Calculated properties

Crystal; Symmetry; Case; Functional; Result; lab value
wurtzite BeO; -; cobalt incorporated on the beryllium sublattice (Co(Be)), substituted fraction x = 1/36; r2SCAN; "lattice constant a 2.708 Å; lattice constant c 4.395 Å; mean distance from the doped site to its 4 nearest neighbours 1.883 Å; change in volume per atom 1.872 %"; -
tetragonal FePdP; P4/nmm, No. 129; sulfur incorporated on the phosphorus sublattice (S(P)), substituted fraction x = 1/8; PBEsol; "lattice constant a 3.604 Å; lattice constant c 5.709 Å; mean distance from the doped site to its 5 nearest neighbours 2.176 Å; change in volume per atom 0.192 %"; -
orthorhombic Pb₆Sn₂Se₃Te₅; Amm2, No. 38; -; r2SCAN; "lattice constant a 4.502 Å; lattice constant b 9.005 Å; lattice constant c 25.43 Å"; -
La2ScAlO6; P21/c; Ca substituting for Sc, 1 in 4; r2SCAN; "lattice constant a 5.593 Å; lattice constant b 5.587 Å; lattice constant c 9.631 Å; mean distance from the doped site to its 6 nearest neighbours 2.222 Å; change in volume per atom 2.023 %"; -
orthorhombic Cr₄Hf₂Ge₅; Ibam, No. 72; -; PBEsol; "lattice constant a 7.651 Å; lattice constant b 16.28 Å; lattice constant c 5.003 Å"; -
tetragonal BaZn₆Si₂; P4/mmm, No. 123; cadmium incorporated on the zinc sublattice (Cd(Zn)) (12-fold site), substituted fraction x = 1/24; r2SCAN; "lattice constant a 4.182 Å; lattice constant c 9.334 Å; mean distance from the doped site to its 12 nearest neighbours 2.884 Å; change in volume per atom 0.984 %"; -
trigonal Pb₃Hf₂TiO₉; P3m1, No. 156; vanadium incorporated on the hafnium sublattice (site 1 of 2), substituted fraction x = 1/4; r2SCAN; "lattice constant a 5.720 Å; lattice constant c 7.037 Å; mean distance from the doped site to its 6 nearest neighbours 2.010 Å; change in volume per atom -1.603 %"; -
trigonal MgCd₂S₂Te; P3m1, No. 156; -; r2SCAN; "lattice constant a 4.263 Å; lattice constant c 10.54 Å"; -
trigonal Ti₂HfCN₂; P3̄m1, No. 164; sulfur incorporated on the nitrogen sublattice (S(N)) (site 3 of 3), substituted fraction x = 1/16; r2SCAN; "lattice constant a 3.121 Å; lattice constant c 15.22 Å; mean distance from the doped site to its 6 nearest neighbours 2.419 Å; change in volume per atom 2.144 %"; -
orthorhombic BaAsF; Cmcm, No. 63; -; r2SCAN; "lattice constant a 4.513 Å; lattice constant b 14.74 Å; lattice constant c 4.331 Å; density 5.329 g/cm³; mean distance to the nearest neighbour 2.598 Å; shortest distance between two atoms 2.490 Å"; -
triclinic Ba₂SrIn; P1, No. 1; -; PBEsol; "lattice constant a 7.361 Å; lattice constant b 10.60 Å; lattice constant c 10.60 Å"; -
trigonal Ta₂MoCo₈Ni; P3m1, No. 156; -; r2SCAN; "lattice constant a 4.677 Å; lattice constant c 7.786 Å"; -
KCuC2; P42/mmc; -; r2SCAN; "lattice constant a 4.887 Å; lattice constant c 7.547 Å"; a = 4.908 Å (X-ray powder diffraction)
Mg6FeO8; Fm-3m; F substituting for O (5-fold site), 1 in 16; PBEsol; "lattice constant a 8.379 Å; mean distance from the doped site to its 5 nearest neighbours 2.204 Å; change in volume per atom 0.921 %"; -
tetragonal CuO; P4₂/mmc, No. 131; palladium incorporated on the copper sublattice (Pd(Cu)), substituted fraction x = 1/16; r2SCAN; "lattice constant a 2.906 Å; lattice constant c 5.135 Å; mean distance from the doped site to its 4 nearest neighbours 2.028 Å; change in volume per atom 1.005 %"; -
orthorhombic Ga₂Al₂As₃Sb; Cmm2, No. 35; -; r2SCAN; "lattice constant a 8.196 Å; lattice constant b 8.204 Å; lattice constant c 5.793 Å"; -